Relaxed structures from a DFT study of interstitial Pd in BN (F-43m)

They can include metastable forms and reference structures, such as a clean host or a free molecule. Learned potentials proposed many of the starting structures, and made any amorphous part.

A periodic cell (B140N140Pd, charge -1, net moment 1 μB), relaxed in r2SCAN with forces of up to 0.12 eV/Å left:
281
Lattice="0 -10.829 -7.2194 10.829 7.2194 0 7.2194 0 10.829" pbc="T T T"
B 10.824 -3.611 -7.216
N 0.895 -9.931 -6.311
N 2.694 -8.126 -6.309
N 9.925 -4.515 -6.313
B 3.601 -9.021 -5.413
B 1.78 -7.249 -5.388
B 5.404 -7.214 -5.42
B 7.22 -5.414 -5.417
B 9.021 -3.616 -5.408
B 10.817 -1.819 -5.403
N 2.702 -9.93 -4.511
N 0.886 -8.145 -4.493
N 4.505 -8.121 -4.512
N 6.312 -6.315 -4.516
N 4.5 -4.511 -4.498
N 8.126 -4.517 -4.505
N 6.358 -2.705 -4.466
N 9.922 -2.718 -4.501
N 2.687 -6.381 -4.444
B 1.802 -9.035 -3.6
B 3.601 -7.242 -3.589
B 7.216 -7.217 -3.617
B 1.776 -5.431 -3.58
B 5.406 -5.411 -3.612
B 9.025 -5.418 -3.608
B 3.598 -3.609 -3.611
B 7.233 -3.609 -3.59
B 10.828 -3.617 -3.603
B 5.418 -1.798 -3.597
B 9.025 -1.811 -3.595
B 10.819 -0.012 -3.593
N 2.711 -8.138 -2.698
N 6.318 -8.118 -2.715
N 4.511 -6.32 -2.705
N 8.121 -6.32 -2.712
N 2.695 -4.514 -2.704
N 6.316 -4.514 -2.705
N 9.929 -4.518 -2.703
N 4.502 -2.702 -2.71
N 8.131 -2.71 -2.689
N 11.733 -2.717 -2.703
N 6.316 -0.896 -2.696
N 9.924 -0.91 -2.695
N 8.115 0.897 -2.696
N 11.718 0.893 -2.691
B 3.63 -9.029 -1.824
B 5.419 -7.217 -1.811
B 3.606 -5.413 -1.811
B 7.217 -5.418 -1.809
B 10.832 -5.42 -1.804
B 1.798 -3.606 -1.807
B 5.401 -3.607 -1.818
B 9.028 -3.613 -1.796
B 12.647 -3.615 -1.812
B 3.601 -1.8 -1.809
B 7.215 -1.804 -1.801
B 10.836 -1.806 -1.802
B 5.409 0.006 -1.799
B 9.021 -0.002 -1.799
B 12.638 -0.001 -1.809
B 7.217 1.799 -1.797
B 10.82 1.809 -1.801
N 4.526 -8.12 -0.915
N 8.12 -8.122 -0.906
N 2.713 -6.312 -0.911
N 6.318 -6.318 -0.907
N 9.924 -6.321 -0.905
N 4.505 -4.51 -0.911
N 8.116 -4.516 -0.908
N 11.74 -4.521 -0.909
N 2.702 -2.703 -0.905
N 6.291 -2.706 -0.922
N 9.934 -2.707 -0.899
N 13.586 -2.71 -0.947
N 0.897 -0.9 -0.899
N 4.501 -0.897 -0.905
N 8.118 -0.901 -0.898
N 11.75 -0.893 -0.926
N 6.312 0.904 -0.897
N 9.928 0.917 -0.915
N 8.127 2.693 -0.894
N 11.73 2.714 -0.905
N 9.924 4.511 -0.897
B 12.707 -1.798 -0.07
B 5.422 -9.023 -0.008
B 3.628 -7.213 -0.014
B 7.219 -7.221 -0.004
B 5.409 -5.414 -0.01
B 9.022 -5.412 0.002
B 12.655 -5.428 -0.022
B 3.608 -3.604 -0.008
B 7.181 -3.61 -0.034
B 10.851 -3.594 -0.01
B 14.479 -3.617 -0.037
B 1.801 -1.803 -0.002
B 5.4 -1.8 -0.009
B 9.029 -1.807 -0.001
B 3.601 0.005 -0.001
B 7.215 0.002 0.002
B 10.837 0.034 -0.036
B 5.408 1.81 0.002
B 9.026 1.802 0.001
B 12.642 1.817 -0.011
B 7.233 3.59 0
B 10.829 3.611 0
B 9.023 5.411 0.002
N 13.615 -4.525 0.832
N 8.044 -2.714 0.843
N 11.863 -2.693 0.775
N 9.953 -0.846 0.844
N 6.317 -8.124 0.898
N 11.738 -6.361 0.856
N 4.517 -6.313 0.892
N 8.112 -6.325 0.903
N 2.714 -4.501 0.895
N 6.294 -4.521 0.891
N 9.919 -4.494 0.915
N 4.506 -2.703 0.897
N 15.357 -2.708 0.89
N 2.702 -0.901 0.902
N 6.295 -0.894 0.894
N 13.577 -0.886 0.878
N 4.5 0.907 0.901
N 8.12 0.903 0.901
N 11.752 0.928 0.886
N 6.315 2.706 0.903
N 9.93 2.707 0.902
N 8.127 4.506 0.906
N 11.731 4.513 0.902
B 11.117 -1.581 1.575
B 12.728 -3.632 1.723
B 7.215 -9.026 1.804
B 5.402 -7.232 1.801
B 9.02 -7.217 1.811
B 7.163 -5.462 1.811
B 3.63 -5.396 1.798
B 10.869 -5.435 1.764
B 8.805 -3.686 1.78
B 5.41 -3.608 1.8
B 16.246 -3.611 1.802
B 3.607 -1.803 1.801
B 7.184 -1.792 1.792
B 14.454 -1.804 1.795
B 1.8 -0.002 1.807
B 5.401 0.009 1.799
B 9.029 0.003 1.804
B 12.705 0.062 1.792
B 7.213 1.808 1.802
B 10.838 1.808 1.798
B 9.026 3.608 1.804
B 12.637 3.611 1.801
B 10.828 5.412 1.806
N 11.99 -4.683 2.458
B 10.493 -2.513 2.483
N 6.314 -9.93 2.709
N 8.11 -8.129 2.711
N 6.278 -6.351 2.71
N 9.922 -6.317 2.722
N 8.002 -4.606 2.722
N 4.518 -4.504 2.705
N 15.348 -4.517 2.704
N 6.301 -2.707 2.708
N 13.563 -2.705 2.695
N 4.506 -0.901 2.703
N 15.344 -0.907 2.705
N 8.048 -0.845 2.709
N 11.856 -0.788 2.689
N 6.296 0.922 2.701
N 9.933 0.903 2.7
N 13.582 0.943 2.701
N 8.122 2.706 2.704
N 11.737 2.708 2.705
N 9.929 4.509 2.708
N 13.537 4.511 2.705
N 11.73 6.312 2.709
N 9.267 -2.771 2.767
B 9.015 -9.024 3.615
B 7.181 -7.255 3.623
B 10.822 -7.214 3.617
B 5.403 -5.424 3.618
B 12.682 -5.436 3.568
B 7.162 -3.635 3.642
B 14.443 -3.612 3.607
B 5.408 -1.802 3.609
B 12.7 -1.759 3.631
B 16.234 -1.817 3.615
B 3.61 0 3.604
B 7.184 0.031 3.602
B 10.846 0.004 3.588
B 14.465 0.018 3.615
B 5.409 1.814 3.599
B 9.024 1.803 3.605
B 12.646 1.809 3.605
B 10.831 3.606 3.608
B 14.442 3.61 3.607
B 12.635 5.41 3.608
B 8.936 -5.474 3.674
Pd 10.842 -3.81 3.686
B 8.812 -1.784 3.685
N 8.044 -6.389 4.539
N 11.719 -6.322 4.51
N 6.282 -4.529 4.536
N 13.554 -4.512 4.508
N 4.51 -2.71 4.511
N 15.342 -2.713 4.519
N 6.298 -0.893 4.514
N 9.916 -0.923 4.488
N 13.592 -0.859 4.523
N 17.122 -0.929 4.524
N 4.52 0.905 4.497
N 8.116 0.908 4.508
N 11.737 0.902 4.51
N 15.348 0.906 4.523
N 9.927 2.705 4.508
N 13.541 2.706 4.511
N 11.734 4.507 4.51
N 13.54 6.311 4.505
N 8.002 -2.716 4.608
N 11.926 -2.522 4.678
N 9.629 -4.742 4.804
B 5.396 -3.616 5.432
B 12.665 -3.581 5.439
B 10.851 -1.787 5.433
B 14.455 -1.8 5.432
B 5.417 0.003 5.403
B 9.02 -0.005 5.407
B 12.644 0.01 5.423
B 16.236 -0.011 5.43
B 7.22 1.808 5.409
B 10.83 1.798 5.407
B 14.439 1.803 5.422
B 9.022 3.608 5.411
B 12.637 3.602 5.409
B 14.446 5.41 5.406
B 10.765 -5.455 5.477
B 7.178 -5.437 5.451
B 8.93 -3.651 5.503
B 7.163 -1.808 5.459
N 9.912 -2.712 6.329
N 8.11 -0.9 6.323
N 15.346 -0.905 6.336
N 6.32 0.904 6.31
N 9.922 0.901 6.313
N 13.539 0.906 6.326
N 17.123 0.885 6.342
N 11.732 2.693 6.305
N 15.332 2.7 6.328
N 13.545 4.5 6.304
N 15.359 6.314 6.297
N 8.03 -4.525 6.405
N 6.278 -2.709 6.35
N 11.731 -0.865 6.352
B 9.017 -1.805 7.221
B 7.217 0.002 7.219
B 10.827 0.014 7.231
B 14.437 -0.002 7.23
B 9.02 1.804 7.217
B 12.633 1.802 7.222
B 16.229 1.797 7.237
B 10.831 3.591 7.203
B 14.438 3.602 7.223
B 16.234 5.411 7.227
B 7.174 -3.616 7.261
N 8.107 -2.703 8.132
N 6.314 -0.902 8.124
N 9.918 -0.896 8.126
N 8.117 0.903 8.122
N 11.727 0.913 8.133
N 9.921 2.705 8.121
N 13.538 2.696 8.122
N 17.12 2.704 8.148
N 15.345 4.5 8.125
B 7.214 -1.803 9.028
B 9.018 0.003 9.025
B 10.824 1.811 9.029
B 12.642 3.594 9.019
B 16.236 3.601 9.037
B 14.462 5.398 9.011
N 9.918 0.905 9.93
N 11.727 2.708 9.929
N 13.585 4.463 9.921

A periodic cell (B140N140Pd, charge +1, net moment 1 μB), relaxed in r2SCAN with forces of up to 0.16 eV/Å left:
281
Lattice="0 -10.829 -7.2194 10.829 7.2194 0 7.2194 0 10.829" pbc="T T T"
N 0.885 -9.992 -6.257
N 2.669 -8.087 -6.342
N 9.917 -4.525 -6.31
B 3.645 -9.062 -5.387
B 5.454 -7.22 -5.384
B 7.228 -5.415 -5.407
B 9.018 -3.617 -5.41
B 10.807 -1.824 -5.385
B 1.798 -7.217 -5.334
N 2.708 -9.926 -4.512
N 0.895 -8.124 -4.501
N 4.508 -8.126 -4.515
N 2.702 -6.311 -4.506
N 6.331 -6.316 -4.495
N 4.514 -4.5 -4.506
N 8.123 -4.512 -4.51
N 6.319 -2.706 -4.516
N 9.921 -2.714 -4.501
B 1.807 -9.031 -3.596
B 3.607 -7.22 -3.605
B 7.23 -7.221 -3.602
B 1.795 -5.403 -3.598
B 5.414 -5.407 -3.61
B 9.027 -5.417 -3.608
B 3.607 -3.597 -3.603
B 7.22 -3.603 -3.616
B 10.829 -3.62 -3.601
B 5.422 -1.809 -3.611
B 9.018 -1.801 -3.608
B 10.82 0.007 -3.596
N 2.705 -8.122 -2.709
N 6.313 -8.123 -2.714
N 4.493 -6.314 -2.727
N 8.124 -6.314 -2.71
N 2.697 -4.504 -2.711
N 6.308 -4.498 -2.721
N 9.93 -4.513 -2.71
N 4.508 -2.7 -2.708
N 8.124 -2.694 -2.722
N 11.733 -2.709 -2.708
N 6.334 -0.92 -2.705
N 9.925 -0.898 -2.709
N 8.123 0.901 -2.706
N 11.727 0.907 -2.707
B 3.609 -9.027 -1.804
B 5.389 -7.215 -1.833
B 3.598 -5.408 -1.813
B 7.205 -5.397 -1.834
B 10.829 -5.422 -1.807
B 1.796 -3.604 -1.803
B 5.406 -3.599 -1.811
B 9.023 -3.586 -1.833
B 12.635 -3.614 -1.804
B 3.607 -1.803 -1.801
B 7.225 -1.806 -1.81
B 10.831 -1.802 -1.806
B 5.447 -0.035 -1.802
B 9.024 0.002 -1.801
B 12.632 0.003 -1.803
B 7.224 1.802 -1.8
B 10.825 1.809 -1.799
N 6.253 -6.3 -0.967
N 8.108 -4.447 -0.965
N 4.506 -8.121 -0.911
N 8.13 -8.116 -0.914
N 2.704 -6.313 -0.909
N 9.923 -6.327 -0.912
N 4.491 -4.497 -0.915
N 11.731 -4.516 -0.904
N 2.698 -2.704 -0.903
N 6.306 -2.691 -0.911
N 9.93 -2.701 -0.911
N 13.536 -2.709 -0.907
N 0.893 -0.912 -0.898
N 4.512 -0.907 -0.895
N 8.125 -0.903 -0.903
N 11.733 -0.9 -0.907
N 6.329 0.894 -0.894
N 9.927 0.904 -0.902
N 8.123 2.705 -0.898
N 11.728 2.709 -0.902
N 9.922 4.51 -0.899
B 7.15 -7.161 -0.053
B 8.966 -5.347 -0.053
B 5.41 -9.024 -0.007
B 3.606 -7.218 -0.008
B 5.381 -5.39 -0.018
B 12.639 -5.417 -0.006
B 3.597 -3.6 -0.002
B 7.197 -3.578 -0.015
B 10.831 -3.606 -0.009
B 14.439 -3.611 -0.004
B 1.799 -1.811 0.004
B 5.407 -1.8 0.003
B 9.028 -1.8 -0.005
B 12.636 -1.804 -0.007
B 3.609 -0.019 0.007
B 7.227 -0.003 0.006
B 10.832 0.001 -0.002
B 5.436 1.798 0.008
B 9.027 1.803 0.005
B 12.633 1.807 -0.002
B 7.227 3.607 0.006
B 10.826 3.608 0.004
B 9.017 5.406 0.003
B 10.806 7.185 0.006
N 7.829 -6.025 0.687
N 6.308 -8.11 0.9
N 4.504 -6.311 0.894
N 11.741 -6.33 0.903
N 2.704 -4.509 0.9
N 9.917 -4.506 0.897
N 13.539 -4.512 0.899
N 6.242 -4.435 0.901
N 4.489 -2.687 0.904
N 8.119 -2.699 0.896
N 11.736 -2.705 0.895
N 15.338 -2.708 0.898
N 2.701 -0.908 0.913
N 6.316 -0.902 0.905
N 9.932 -0.902 0.899
N 13.537 -0.902 0.895
N 4.509 0.902 0.906
N 8.128 0.899 0.906
N 11.734 0.903 0.898
N 6.329 2.702 0.913
N 9.928 2.705 0.905
N 8.122 4.508 0.908
N 11.729 4.509 0.906
Pd 9.025 -7.22 1.472
B 7.19 -9.052 1.791
B 5.396 -7.218 1.794
B 3.607 -5.41 1.8
B 10.858 -5.388 1.79
B 7.145 -5.34 1.773
B 5.38 -3.574 1.801
B 9.027 -3.592 1.793
B 12.647 -3.598 1.799
B 16.23 -3.621 1.802
B 3.601 -1.804 1.808
B 7.219 -1.801 1.806
B 10.836 -1.802 1.796
B 14.437 -1.804 1.797
B 1.8 -0.039 1.836
B 5.421 -0.008 1.813
B 9.03 -0.003 1.804
B 12.638 0 1.797
B 7.231 1.799 1.811
B 10.833 1.802 1.804
B 9.027 3.604 1.81
B 12.633 3.608 1.806
B 10.826 5.402 1.813
N 6.293 -9.948 2.71
N 6.292 -6.319 2.711
N 4.506 -4.504 2.706
N 8.125 -4.485 2.711
N 11.755 -4.492 2.707
N 15.336 -4.518 2.708
N 6.311 -2.696 2.711
N 9.932 -2.703 2.7
N 13.544 -2.703 2.703
N 4.51 -0.903 2.711
N 8.124 -0.903 2.705
N 11.739 -0.904 2.697
N 15.334 -0.904 2.704
N 6.319 0.898 2.708
N 9.932 0.897 2.704
N 13.54 0.902 2.698
N 8.127 2.703 2.711
N 11.736 2.704 2.704
N 9.928 4.506 2.711
N 13.536 4.511 2.71
N 11.731 6.3 2.724
N 7.962 -8.279 2.941
N 10.085 -6.158 2.942
B 9.028 -7.223 3.343
B 5.395 -5.408 3.609
B 12.668 -5.397 3.615
B 7.213 -3.589 3.613
B 10.85 -3.577 3.609
B 14.44 -3.61 3.608
B 5.414 -1.801 3.616
B 9.028 -1.804 3.602
B 12.643 -1.799 3.602
B 16.211 -1.821 3.613
B 3.617 -0.007 3.618
B 7.222 -0.003 3.611
B 10.837 -0.008 3.597
B 14.435 0.001 3.605
B 5.422 1.795 3.615
B 9.031 1.798 3.609
B 12.642 1.8 3.599
B 10.834 3.603 3.61
B 14.44 3.608 3.606
B 12.633 5.403 3.617
B 8.969 -9.184 3.658
B 7.059 -7.268 3.654
B 10.989 -7.168 3.658
B 9.073 -5.254 3.655
N 8.15 -6.349 4.485
N 6.316 -4.512 4.512
N 13.547 -4.506 4.517
N 4.513 -2.707 4.513
N 8.118 -2.697 4.516
N 11.744 -2.699 4.51
N 15.333 -2.714 4.516
N 6.315 -0.9 4.515
N 9.933 -0.919 4.493
N 13.543 -0.903 4.506
N 4.512 0.901 4.514
N 8.124 0.896 4.506
N 11.746 0.89 4.494
N 15.335 0.906 4.513
N 9.934 2.699 4.505
N 13.552 2.704 4.496
N 11.738 4.505 4.511
N 13.538 6.316 4.512
N 11.797 -6.304 4.571
N 9.938 -4.443 4.567
N 17.079 -0.913 4.569
B 7.18 -5.376 5.44
B 10.845 -5.391 5.442
B 5.406 -3.603 5.419
B 9.021 -3.567 5.442
B 12.642 -3.602 5.414
B 7.215 -1.799 5.418
B 10.835 -1.803 5.41
B 14.435 -1.804 5.415
B 5.417 0.001 5.417
B 9.031 -0.026 5.387
B 12.643 -0.006 5.406
B 16.204 0.003 5.44
B 7.224 1.805 5.411
B 10.849 1.785 5.384
B 14.439 1.805 5.409
B 9.029 3.607 5.409
B 12.66 3.6 5.389
B 14.441 5.415 5.415
N 8.113 -4.51 6.314
N 6.312 -2.706 6.318
N 9.925 -2.689 6.331
N 8.119 -0.905 6.315
N 11.745 -0.916 6.308
N 15.331 -0.9 6.328
N 9.944 0.838 6.256
N 6.319 0.905 6.318
N 13.552 0.891 6.309
N 17.145 0.908 6.315
N 11.796 2.688 6.258
N 15.34 2.708 6.317
N 13.543 4.511 6.312
N 15.342 6.317 6.315
B 7.207 -3.601 7.226
B 9.02 -1.797 7.225
B 7.218 -0.002 7.216
B 10.852 -0.029 7.208
B 14.438 -0.007 7.225
B 9.083 1.735 7.169
B 12.665 1.781 7.208
B 16.235 1.813 7.227
B 10.899 3.548 7.17
B 14.44 3.611 7.218
B 16.239 5.416 7.22
N 10.217 2.416 7.912
N 8.115 -2.706 8.122
N 6.313 -0.905 8.121
N 9.927 -0.904 8.124
N 11.808 0.827 8.127
N 8.132 0.895 8.124
N 13.545 2.702 8.121
N 17.141 2.709 8.125
N 15.341 4.511 8.124
B 7.21 -1.809 9.025
B 9.02 -0.017 9.022
B 10.901 1.731 8.997
B 12.653 3.608 9.02
B 16.24 3.61 9.03
B 14.44 5.414 9.023
N 9.919 0.879 9.938
N 11.757 2.709 9.937
N 13.545 4.512 9.93

A periodic cell (B140N140Pd, charge +3, net moment 1 μB), relaxed in r2SCAN:
281
Lattice="0 -10.829 -7.2194 10.829 7.2194 0 7.2194 0 10.829" pbc="T T T"
N 0.949 -9.866 -6.319
N 2.722 -8.099 -6.314
N 10.032 -4.316 -6.3
B 3.603 -9.023 -5.41
B 1.809 -7.205 -5.41
B 5.38 -7.232 -5.4
B 7.159 -5.426 -5.357
B 9.026 -3.527 -5.378
B 10.841 -1.772 -5.408
N 2.706 -9.925 -4.508
N 0.907 -8.109 -4.506
N 4.498 -8.124 -4.502
N 2.704 -6.306 -4.503
N 6.289 -6.327 -4.487
N 4.51 -4.508 -4.509
N 8.132 -4.521 -4.536
N 6.317 -2.708 -4.516
N 9.93 -2.674 -4.493
B 1.804 -9.021 -3.604
B 3.601 -7.215 -3.601
B 7.207 -7.23 -3.582
B 1.8 -5.412 -3.602
B 5.397 -5.41 -3.593
B 9.021 -5.414 -3.608
B 3.612 -3.607 -3.605
B 7.214 -3.605 -3.61
B 10.829 -3.599 -3.6
B 9.02 -1.791 -3.598
B 10.827 -0.004 -3.607
N 2.704 -8.12 -2.703
N 6.31 -8.12 -2.704
N 4.503 -6.309 -2.701
N 8.121 -6.314 -2.713
N 2.699 -4.506 -2.696
N 6.316 -4.509 -2.71
N 9.925 -4.51 -2.716
N 4.508 -2.708 -2.707
N 8.12 -2.709 -2.712
N 11.731 -2.704 -2.705
N 6.307 -0.913 -2.713
N 9.924 -0.899 -2.7
N 8.103 0.876 -2.717
N 11.726 0.9 -2.698
B 3.609 -9.02 -1.806
B 5.412 -7.207 -1.806
B 9.03 -7.21 -1.81
B 3.613 -5.415 -1.796
B 7.22 -5.407 -1.805
B 10.827 -5.41 -1.808
B 1.839 -3.615 -1.781
B 5.416 -3.609 -1.803
B 9.022 -3.609 -1.806
B 12.633 -3.607 -1.805
B 3.621 -1.804 -1.809
B 7.212 -1.813 -1.807
B 10.827 -1.809 -1.8
B 5.399 -0.019 -1.814
B 9.013 -0.022 -1.805
B 12.635 -0.011 -1.798
B 7.159 1.733 -1.827
B 10.821 1.753 -1.794
Pd 10.09 4.392 -1.069
N 4.515 -8.106 -0.914
N 8.13 -8.107 -0.916
N 2.717 -6.329 -0.896
N 6.319 -6.306 -0.909
N 9.931 -6.309 -0.91
N 4.511 -4.511 -0.9
N 8.123 -4.508 -0.907
N 11.732 -4.509 -0.906
N 2.707 -2.706 -0.898
N 6.314 -2.71 -0.903
N 9.925 -2.709 -0.904
N 13.537 -2.705 -0.905
N 4.502 -0.91 -0.905
N 8.114 -0.912 -0.902
N 11.731 -0.907 -0.898
N 0.95 -0.83 -0.917
N 6.288 0.87 -0.906
N 9.919 0.884 -0.894
N 8.059 2.634 -0.909
N 11.759 2.659 -0.871
B 5.421 -8.982 -0.029
B 3.622 -7.222 0.002
B 7.229 -7.198 -0.011
B 5.421 -5.41 0.001
B 9.028 -5.406 -0.004
B 12.627 -5.408 -0.007
B 3.624 -3.616 0.01
B 7.221 -3.61 0
B 10.828 -3.609 -0.001
B 14.439 -3.594 -0.012
B 1.838 -1.801 0
B 5.413 -1.813 0.001
B 9.021 -1.815 0.002
B 12.635 -1.808 0.002
B 3.61 -0.002 -0.002
B 7.205 -0.025 0.001
B 10.832 -0.026 0.011
B 9.014 1.743 0.01
B 12.682 1.747 0.032
B 5.373 1.767 0
B 7.093 3.476 -0.002
N 8.794 4.786 0.239
B 11.036 3.37 0.263
N 6.329 -8.096 0.885
N 4.519 -6.314 0.902
N 8.13 -6.305 0.895
N 11.738 -6.311 0.9
N 2.72 -4.522 0.916
N 6.319 -4.51 0.902
N 9.931 -4.508 0.901
N 13.54 -4.506 0.902
N 4.51 -2.711 0.906
N 8.121 -2.71 0.904
N 11.732 -2.707 0.902
N 15.347 -2.65 0.858
N 2.702 -0.903 0.901
N 6.309 -0.912 0.905
N 9.925 -0.912 0.907
N 13.539 -0.899 0.901
N 4.492 0.885 0.905
N 8.111 0.881 0.91
N 11.742 0.875 0.919
N 6.254 2.641 0.916
N 11.751 4.507 0.931
N 9.932 2.633 0.964
N 7.957 4.248 1.061
B 16.255 -3.475 1.731
B 7.243 -8.968 1.783
B 5.424 -7.204 1.799
B 9.037 -7.197 1.796
B 3.626 -5.424 1.816
B 7.226 -5.408 1.801
B 10.832 -5.406 1.803
B 5.42 -3.613 1.807
B 9.025 -3.611 1.805
B 12.626 -3.6 1.805
B 3.616 -1.809 1.81
B 7.218 -1.814 1.807
B 10.829 -1.812 1.809
B 14.437 -1.777 1.795
B 1.814 0.015 1.808
B 5.405 -0.014 1.809
B 9.023 -0.025 1.816
B 12.644 -0.017 1.817
B 7.196 1.758 1.825
B 10.836 5.432 1.818
B 10.85 1.731 1.862
B 9.025 3.475 1.927
B 12.68 3.589 1.854
N 15.325 -4.32 2.605
N 6.344 -9.861 2.681
N 8.14 -8.094 2.698
N 6.324 -6.31 2.705
N 9.935 -6.304 2.706
N 4.518 -4.514 2.711
N 8.124 -4.509 2.708
N 11.739 -4.51 2.711
N 6.316 -2.71 2.71
N 9.929 -2.711 2.71
N 13.52 -2.677 2.704
N 4.508 -0.908 2.71
N 8.12 -0.912 2.713
N 11.731 -0.907 2.712
N 15.346 -0.889 2.701
N 6.305 0.884 2.718
N 9.928 0.871 2.732
N 13.542 0.898 2.711
N 11.74 2.692 2.72
N 9.909 4.505 2.691
N 13.546 4.509 2.719
N 11.73 6.323 2.706
N 8.107 2.642 2.765
B 7.295 -10.692 3.6
B 9.055 -8.977 3.607
B 7.229 -7.201 3.605
B 10.833 -7.205 3.609
B 5.419 -5.415 3.608
B 9.027 -5.407 3.609
B 12.631 -5.412 3.614
B 7.221 -3.611 3.607
B 10.829 -3.609 3.612
B 14.402 -3.529 3.608
B 5.415 -1.81 3.609
B 9.028 -1.812 3.61
B 12.624 -1.792 3.613
B 16.25 -1.761 3.603
B 3.608 0 3.611
B 7.218 -0.013 3.614
B 10.836 -0.018 3.622
B 14.441 0.003 3.609
B 5.406 1.802 3.615
B 9.026 1.768 3.644
B 12.644 1.792 3.62
B 10.836 3.603 3.617
B 14.449 3.603 3.617
B 12.637 5.417 3.615
N 8.125 -6.308 4.515
N 11.734 -6.311 4.517
N 6.317 -4.512 4.514
N 9.926 -4.508 4.518
N 13.557 -4.52 4.503
N 4.514 -2.71 4.515
N 8.122 -2.708 4.516
N 11.735 -2.71 4.514
N 15.339 -2.672 4.513
N 6.317 -0.906 4.516
N 9.932 -0.911 4.515
N 13.535 -0.898 4.511
N 17.154 -0.888 4.509
N 4.51 0.902 4.513
N 8.124 0.888 4.523
N 11.735 0.898 4.513
N 15.342 0.901 4.509
N 9.93 2.705 4.509
N 13.537 2.703 4.51
N 11.729 4.513 4.503
N 13.536 6.318 4.512
B 7.217 -5.415 5.409
B 10.825 -5.407 5.42
B 5.409 -3.617 5.402
B 9.023 -3.608 5.412
B 12.632 -3.604 5.42
B 7.224 -1.803 5.401
B 10.838 -1.805 5.411
B 14.429 -1.786 5.419
B 5.416 0.007 5.404
B 9.04 0.004 5.404
B 12.634 -0.001 5.41
B 16.24 -0.002 5.406
B 7.226 1.82 5.404
B 10.837 1.807 5.409
B 14.43 1.794 5.402
B 12.627 3.607 5.402
B 14.436 5.415 5.406
N 8.114 -4.506 6.327
N 6.314 -2.705 6.317
N 9.926 -2.706 6.321
N 8.134 -0.89 6.305
N 11.735 -0.905 6.312
N 15.337 -0.901 6.315
N 6.323 0.928 6.295
N 9.936 0.909 6.307
N 13.531 0.897 6.31
N 17.142 0.891 6.308
N 11.732 2.71 6.308
N 15.33 2.697 6.305
N 13.525 4.514 6.303
N 15.345 6.321 6.316
B 7.198 -3.614 7.186
B 9.072 -1.762 7.173
B 12.631 -1.808 7.216
B 10.847 0.012 7.201
B 14.423 -0.017 7.209
B 7.251 0.075 7.152
B 16.213 1.749 7.173
B 9.044 1.835 7.197
B 12.623 1.798 7.203
B 10.834 3.62 7.21
B 14.39 3.592 7.171
B 16.245 5.421 7.183
N 8.108 -2.691 8.138
N 9.942 -0.887 8.109
N 6.332 -0.831 8.075
N 8.146 0.94 8.099
N 11.732 0.904 8.112
N 9.938 2.723 8.111
N 13.522 2.696 8.11
N 17.116 2.66 8.096
N 15.313 4.509 8.1
B 7.465 -1.465 8.78
B 15.979 3.371 8.816
B 9.092 0.077 8.992
B 10.843 1.825 9.01
B 12.624 3.609 9.013
B 14.426 5.433 9.016
N 9.949 0.931 9.92
N 11.734 2.712 9.923
N 13.55 4.507 9.942
B 16.285 6.044 10.79
